Computed values

Crystal; Symmetry; Case; Theory; Remark; Volume per atom [Å3/atom]; observed
Sc6AgTeSe; P-62m; -; MACE-MPA-0 (machine-learned potential); -; 21.7; -
NpCr2Ge2; I4/mmm; -; DFT-PBEsol; -; 16.5; -
SrTaH7; P21/m, #11; at 3 gigapascals; DFT-r2SCAN; -; 9.4; -
Sr2RuAlO6; Fm-3m; -; MACE-MPA-0 (machine-learned potential); not the ground state; 11.8; -
CdSe (cadmium selenide); P42/mnm, #136; -; DFT-HSE06; -; 30.5; CdSe (P63mc): volume = 28.05 Å³/atom (diffraction)
LiGaC; P63/mmc, #194; -; DFT-PBEsol; -; 12.1; -
6H-zinc sulfide; -; -3% uniaxial strain parallel to [11-20]; SevenNet-l3i5 (machine-learned potential); -; 20.0; unstrained ZnS (4-layer polytype, P63mc): volume = 19.81 Å³/atom (diffraction)
KNCO; R3m, #160; -; DFT-HSE06; -; 20.4; -
MnFe4Pt3Co4; Pmmm; -; MACE-MPA-0 (machine-learned potential); -; 12.9; -
C4H6N2S2Sn; Pmmn, #59; -; SevenNet-0+D3(BJ) (machine-learned potential); -; 13.0; volume = 13.92 Å³/atom (174 K, diffraction)
ZnAs2Te; R3m, #160; +0.5% equibiaxial strain in (0001); DFT (LDA); -; 24.7; -
D022 VAl3; I4/mmm; -; DFT-HSE06; -; 14.4; -
L10 NiPd; -; -; DFT (LDA); -; 12.3; -
Zr5Ta; P-62m, #189; -; r2SCAN+rVV10; -; 22.2; -
Nb4WCr3N4; Amm2; -; DFT-r2SCAN; -; 11.5; -
RuMo3; P21/m; at 12 GPa; DFT-PBEsol; -; 14.4; -
K2InGaTe4; I-4, #82; I-4 configuration, 100% heteroatomic pairs; DFT-PBEsol; -; 37.0; -
scheelite-type NaO4I; I41/a; -; DFT-PBEsol; -; 13.9; volume = 14.18 Å³/atom (diffraction)
AgZnAlSe3; Cm, #8; Cm configuration, 57% heteroatomic pairs; DFT-HSE06; -; 24.4; -
Nb3RhCo4Ir4; P2/m, #10; -; PET-OMat-S (machine-learned potential); -; 13.9; -
W3RuS4; P-1, #2; -; DFT-PBEsol; -; 15.7; -
LaPtGaN; P4/nmm, #129; -; DFT-PBEsol; -; 17.2; -
ScPt2Ga; P4/mmm, #123; -; DFT (LDA); -; 15.6; -
Ca2NiO3F; P4/nmm, #129; -; DFT-r2SCAN; -; 11.8; -
CsNaBr2; P4/nmm; -1.5% biaxial strain in the (001) plane; PET-OMAD-S (machine-learned potential); -; 36.6; -
MgHgS2; P3m1, #156; -; PBEsol+D3(BJ); -; 23.4; -
MgHg2ZnTe4; R3m, #160; -; DFT-PBEsol; -; 32.6; -
Pt4CoNi5; P4/mmm, #123; -; DFT-PBEsol; -; 12.4; -
SrCu2SiS4; P-42c, #112; -; PET-OMat-S (machine-learned potential); -; 21.5; -
Sc2TiNbGe2; P-4m2, #115; +3% equibiaxial strain in (001); PET-OMAD-S (machine-learned potential); -; 19.0; -
orthorhombic beryllium silicon nitride; Pna21, #33; -; PET-MAD-S 1.6 (machine-learned potential); -; 8.3; volume = 8.36 Å³/atom (diffraction)
Fe2Pt; P-3m1; -; DFT-HSE06; -; 13.9; -